Calculated properties

compound, symmetry, system, method, remark, result, experiment
In2B2AsSb3, "Pmm2, No. 25", -, PET-OMAD-S (machine-learned potential), -, elastic Debye temperature θ_D 245.1 K, -
Ruddlesden-Popper Ba2SnO4, -, +1.6% biaxial strain in the (001) plane, r2SCAN, -, strain energy 5.030 meV atom⁻¹; mean in-plane normal stress in the tension-positive convention 2.957 GPa, -
ZnMoN2, P63/mmc, -, TM, -, harmonic mean of the directional hole effective masses 0.826 mₑ, -
NbCo2Ti, Fm-3m, -, HSE06, -, single-crystal elastic constant C44 100.4 GPa; maximum local spin moment 1.824 μB; Poisson's ratio (Voigt–Reuss–Hill average) 0.281; longitudinal wave speed c_L in a polycrystal 6.118 km s⁻¹; polycrystalline transverse sound velocity 3.378 km s⁻¹; elastic Debye temperature θ_D 461.9 K, -
InGeCrF6, P3, +1.5% uniaxial strain along [11-20], rVV10, -, V/N 16.4 Å³/atom, -
LaCuZnAl2, "I-4m2, No. 119", -, PET-MAD-S 1.6 (machine-learned potential), -, V/N 19.1 Å³/atom, -
ScZrLiZn, P4mm, -, r²SCAN+D3(BJ), -, density of states within about 0.2 eV of the Fermi energy 0.974 states/eV per atom; Fermi-surface average of v_F 1.742 10⁵ m/s, -
Mn2CSb, "P6_3/mmc, No. 194", -, PBEsol, -, magnetic moment per atom 1.00 μB per atom, -
HfZrPt2Ga4, "Amm2, No. 38", -, MS0, -, heat of formation -0.88 eV atom⁻¹, -
MgPdZn2, P4/mmm, -, HSE06, without LO-TO splitting, highest Γ-point phonon frequency 286 cm⁻¹, -
Pd4CuSi3, P4/mmm, -, HSE06, -, computed bandgap energy 0.00 eV, -
Mg2Cd5STe6, "R3m, No. 160", +2.4% biaxial strain in the (0001) plane, r2SCAN, -, computed E_g (direct) 0.965 eV, -
Ti3Cu4, "I4/mmm, No. 139", -1% biaxial strain in the (001) plane, PBEsol, without LO-TO splitting, highest Γ-point phonon frequency 325 cm⁻¹, -
anti-CdI2-type Ti2O, "P-3m1, No. 164", -1% uniaxial strain along [1-100], PBEsol+DMFT, -, max. long-lived d moment (PM state) 0.091 μB; largest instantaneous d-shell moment m_inst 1.575 μB; quasiparticle mass enhancement factor m*/m_b 1.221, -
CuRh3, "I4/mmm, No. 139", -, HISS, -, lowest optical phonon frequency at Γ (imaginary shown as negative) 174.3 cm⁻¹, -
Ag2HfZn3, P4/mmm, on the lattice of Mg2HfZn3, MS2, -, density of states within about 0.2 eV of the Fermi energy 0.446 states/eV per atom, -
Sn2SiGeO8, I-4m2, -, LDA, -, bulk modulus B_0 202 GPa, -
Pd4PtAg4, "I4/mmm, No. 139", -, SG4, -, V/N 15.4 Å³/atom, -
scheelite-type ScVO4, "I4_1/a, No. 88", +1.5% biaxial strain in the (001) plane, r²SCANh, -, V/N 10.5 Å³/atom, "unstrained ScVO4 (I41/amd): volume 11.79 Å³/atom (296 K, diffraction)"
KNa3Cu2As2, Pm, -, PBEsol, -, harmonic mean of the directional hole effective masses 0.906 mₑ; arithmetic mean of the Voigt and Reuss shear moduli 14.88 GPa; aggregate Young's modulus Y (VRH) 38.23 GPa; frequency of the highest optical mode at Γ in the computed cell 293.6 cm⁻¹; mixing energy relative to Na2CuAs and K2CuAs in the Cmcm structure 20.45 meV atom⁻¹; Poisson's ratio (Voigt–Reuss–Hill average) 0.285, -
Mg3NiO4, "Pm-3m, No. 221", -, r2SCAN, -, computed bandgap energy 2.82 eV, -
Ge5Sn3C6, "Cm, No. 8", -, PBEsol, -, V/N 16.0 Å³/atom, -
TiSe, "Pm-3m, No. 221", -, r2SCAN, -, resistivity ρ at 300 K 35.7 μΩ cm, -
TiNbO4, I-4m2, "+2% uniaxial strain along [001], other dimensions held", PBEsol, -, ⟨d_NN⟩ 1.995 Å; smallest first-neighbour distance of titanium 1.995 Å; largest Ti–ligand distance in the first coordination shell 2.024 Å, -
Cd3Zn2Se2S2Te, "Imm2, No. 44", -, r²SCAN+SOC, doubtful: it includes the strain energy of another functional's geometry, heat of formation -0.75 eV atom⁻¹, -
IrSeF, "R3m, No. 160", -, optB88-vdW, -, V/N 17.2 Å³/atom, -
Ba2RuZnN, "P4/mmm, No. 123", -, HSE06, without LO-TO splitting, highest Γ-point phonon frequency 646 cm⁻¹, -
Sr2RuBO6, "Fm-3m, No. 225", -, PBEsol, not the ground state, density of states within about 0.2 eV of the Fermi energy 0.492 states/eV per atom; spin polarization near the Fermi level -7.66 %; maximum local spin moment 0.619 μB, -
Pb4Cd2Se5Te, P-3m1, +1.5% biaxial strain in the (0001) plane, HSE06, -, computed E_g (direct) 0.864 eV; strain energy 3.153 meV atom⁻¹; mean in-plane normal stress in the tension-positive convention 1.191 GPa, -
Ca2Al2Se5, "P-3m1, No. 164", +0.5% biaxial strain in the (0001) plane, rVV10, -, V/N 26.7 Å³/atom, -
Sr2AuZn, "R3m, No. 160", -, r2SCAN, without LO-TO splitting, highest Γ-point phonon frequency 164 cm⁻¹, -
Zn2SeTe, "P-4m2, No. 115", +1.5% uniaxial strain along [001], LDA, -, "strain energy 0.719 meV atom⁻¹; uniaxial stress (+ tensile, − compressive) 0.762 GPa", -